## Si<sub>2</sub>CGe (I-42d)
DFT-PBEsol results
shear modulus (Hill average): 96.58 GPa
Young's modulus (Hill average): 233.3 GPa
elastic constant C11: 231.6 GPa
elastic constant C12: 79.93 GPa
elastic constant C13: 90.96 GPa
elastic constant C33: 211.9 GPa

## BaSrPrSbO<sub>6</sub> (F-43m)
DFT-PBEsol results
density of states within about 0.4 eV of the Fermi level: 0.631 states/eV per atom
spin polarisation near the Fermi level: 99.16 %
largest spin moment on one atom: 1.795 μB

## body-centered cubic Ba
DFT-PBE results
bulk modulus: 9 GPa
experiment: bulk modulus 10.3 GPa (bcc)

## MgZn3Te4 (Amm2), under -0.75% of biaxial strain in the (001) plane
LDA (VWN) results
calculated widest gap near the Fermi level: 1.101 eV
calculated gap between filled and empty levels: 1.101 eV
experiment: unstrained MgZn3Te4 (alloy, F-43m): band gap 2.4 eV (UV-vis-NIR transmittance)

## Sc<sub>5</sub>InN<sub>6</sub> (C2/m), (100) facet, d<sub>slab</sub> = 14.3 Å
DFT-PBEsol results
electron affinity: 3.36 eV

## Nb<sub>2</sub>CP MAX phase, substitutional sulfur impurity at the phosphorus site, 1/8 substitution
DFT-PBEsol results
density of states within about 0.4 eV of the Fermi level: 0.362 states/eV per atom

## orthorhombic Mo<sub>2</sub>NiB<sub>2</sub>, (010) facet, d<sub>slab</sub> = 9.0 Å
DFT (LDA) results
mean distance to the nearest neighbour: 2.019 Å
distance between the film's outermost nuclei: 8.134 Å
shortest distance between two atoms: 1.710 Å

## Zn<sub>2</sub>Sn<sub>3</sub>O<sub>8</sub> (P6<sub>3</sub>mc), neutral oxygen vacancy defect (next to 3 Sn), supercell size: 26 atoms
HSE06@PBE results
calculated widest gap near the Fermi level: 1.653 eV
calculated gap between filled and empty levels: 1.653 eV

## thortveitite-type Cd2As2O7 (C2/m), (110) surface, 10.9 Å film
DFT-PBEsol results
electron affinity: 5.35 eV

## Mg5Zn (P2/m), Li substituting for Zn, 1 in 4
PET-MAD-S 1.6 (machine-learned potential) results
substitution energy: -0.11 eV

## LiNO2 (Imm2, No. 44), (110) facet, 13.9 Å film
SevenNet-l3i5 (machine-learned potential) results
surface energy: 0.06 J/m²

## Sn<sub>2</sub>PbCdZnSe<sub>5</sub> (Cm)
DFT-PBE results
volume: 26.6 Å³ per atom